[DFT-PBEsol] BaSrPb2 (Pm, #6): volume = 38 Å3/atom
[DFT-PBEsol] SnGe2Si3N8 (C2, #5), In_Si (site 1 of 2), 1 in 6: substitutional energy = 4.7 eV
[DFT-HSE06] (110)-oriented VNbO4 surface (I4_1md, #109), 7.0 Å film (remark: doubtful: this k-mesh is coarse for a metal): E_vac − E_VBM = 6.7 eV
[mBJ] YScGaN3 (P3m1), Ge substituting for N (next to 3 Ga and 3 Sc), 1 in 12: largest atomic spin magnetic moment = 0.251 Bohr magnetons
[WC] (010)-oriented GaAlSb2 surface (Cm, #8), 11.0 Å film: E_vac − EF = 4.3 eV
[DFT-r2SCAN] aluminum nitride (AlN), V_N⁰ in a sheet, 32-atom cell: conduction band minimum below the vacuum level = 2.4 eV
[DFT (LDA)] cubic CsCdCl3 (Pm-3m): volume = 27 Å3/atom; vs expt.: volume = 28.12 Å³/atom (diffraction)
[DFT-PBE] Si9C (R3m): electronic density of states near the Fermi level (within about 0.4 eV) = 0.062 states/eV per atom